Al at the Zn position in Cd1 Mg2 O4 Zn1 in P4mm, No. 99 (1-in-4 replacement) was studied in DFT (PBE), where its calculated largest spacing between adjacent energy levels near the Fermi level equals 0.219 eV and its calculated energy gap between occupied and unoccupied states equals 0.000 eV.
Within DFT (PBE), the neutral O vacancy (site 1 of 2) in silica (SiO2) in I-4, No. 82 (simulation box of 36 atoms) is found to have a calculated largest spacing between adjacent energy levels near the Fermi level of 5.518 eV and a calculated energy gap between occupied and unoccupied states of 5.518 eV. When undoped SiO2 (phase not stated) is measured, the band gap is 9.0 eV (indirect).
Within HSE06@PBE, Ge1 Si1 in Pm, No. 6 is found to have a calculated largest spacing between adjacent energy levels near the Fermi level of 0.875 eV and a calculated energy gap between occupied and unoccupied states of 0.875 eV. Measurements on Si0.5Ge0.5 (alloy, amorphous) find an optical gap of 1.43 eV (film, hydrogenated a-Si,Ge:H, about 50 at.% Ge, magnetron sputtered, Tauc plot).
Within PBEsol+D3(BJ), neutral Li at an interstitial site in CuPt-ordered InAlP2 (simulation box of 28 atoms) is found to have a calculated largest spacing between adjacent energy levels near the Fermi level of 1.267 eV and a calculated energy gap between occupied and unoccupied states of 0.000 eV. In the lab, In0.5Al0.5P (zincblende random alloy, F-43m) shows a smallest direct gap of 2.6 eV (film, low-temperature optical absorption).
A neutral Ga interstitial in Ga2SeS in P-6m2 (32-atom cell) was studied in PBEsol+D3(BJ), where its calculated largest spacing between adjacent energy levels near the Fermi level equals 0.963 eV and its calculated energy gap between occupied and unoccupied states equals 0.000 eV.
Within GFN1-xTB (tight binding), rutile TiO2 in P42/mnm is found to have a calculated largest spacing between adjacent energy levels near the Fermi level of 1.492 eV and a calculated energy gap between occupied and unoccupied states of 1.492 eV. When it is measured, the band gap is 3.0 eV (rutile).
Within PBE0, Pb at the Li position in lithium hydride (LiH) in Fm-3m, No. 225 (1-in-27 replacement) is found to have a calculated largest spacing between adjacent energy levels near the Fermi level of 2.423 eV and a calculated energy gap between occupied and unoccupied states of 0.000 eV.
Within HSE06 hybrid DFT, a neutral Ga vacancy in a sheet of GaSe (under +2% of biaxial strain in its plane, 36-atom cell) is found to have a calculated largest spacing between adjacent energy levels near the Fermi level of 1.251 eV, a calculated energy gap between occupied and unoccupied states of 0.061 eV and a maximum local spin moment of 0.042 μB.
Within HSEsol, Ge2 Sc2 Te5 in P-3m1, No. 164 is found to have a calculated largest spacing between adjacent energy levels near the Fermi level of 1.107 eV and a calculated energy gap between occupied and unoccupied states of 1.107 eV.
Within DFT (PBEsol), the neutral Se vacancy in Cd1 Se2 Zn1 in P-4m2, No. 115 (simulation box of 32 atoms) is found to have a calculated largest spacing between adjacent energy levels near the Fermi level of 1.297 eV and a calculated energy gap between occupied and unoccupied states of 1.297 eV. Measurements on undoped Cd1 Se2 Zn1 (alloy, F-43m) find a band gap of 2.1 eV (experimental value quoted from Adachi's 2009 compilation).
Within HSE06@PBE, LaAlO3 in I4/mcm is found to have a calculated largest spacing between adjacent energy levels near the Fermi level of 5.253 eV and a calculated energy gap between occupied and unoccupied states of 5.253 eV. As measured, LaAlO3 (perovskite) has a band gap of 5.6 eV (d-state bandgap).
Within HSE06 hybrid DFT, Cd2 Se3 Te1 Zn2 in P3m1, No. 156 is found to have a calculated largest spacing between adjacent energy levels near the Fermi level of 1.555 eV and a calculated energy gap between occupied and unoccupied states of 1.555 eV.
Within HSEsol, the neutral B vacancy in wurtzite boron phosphide in P6_3mc, No. 186 (simulation box of 36 atoms) is found to have a calculated largest spacing between adjacent energy levels near the Fermi level of 0.818 eV and a calculated energy gap between occupied and unoccupied states of 0.000 eV. When undoped BP (F-43m) is measured, the band gap is 2.2 eV (powder, optical spectroscopy).
Within mBJ, N at the S position in Pb1 S1 Se1 Sn1 in R3m, No. 160 (25% N doping) is found to have a calculated largest spacing between adjacent energy levels near the Fermi level of 0.566 eV and a calculated energy gap between occupied and unoccupied states of 0.000 eV.
Within B3LYP, Bi substituting for Cd (site 2 of 3) in Cd5ZnSe6 in R3 (1 in 10) (remark: doubtful: the moment doesn't fit the electron count, so bands are partly filled on this k-mesh) is found to have a calculated largest spacing between adjacent energy levels near the Fermi level of 1.800 eV, a calculated energy gap between occupied and unoccupied states of 0.000 eV, a net μ_spin per cell of 0.741 μB and a maximum local spin moment of 0.269 μB.
Sb at the P position (next to 4 Ga) in Al1 Ga3 P4 in P-4m2, No. 115 (1-in-16 replacement) was studied in r2SCAN meta-GGA, where its calculated largest spacing between adjacent energy levels near the Fermi level equals 1.571 eV and its calculated energy gap between occupied and unoccupied states equals 1.571 eV.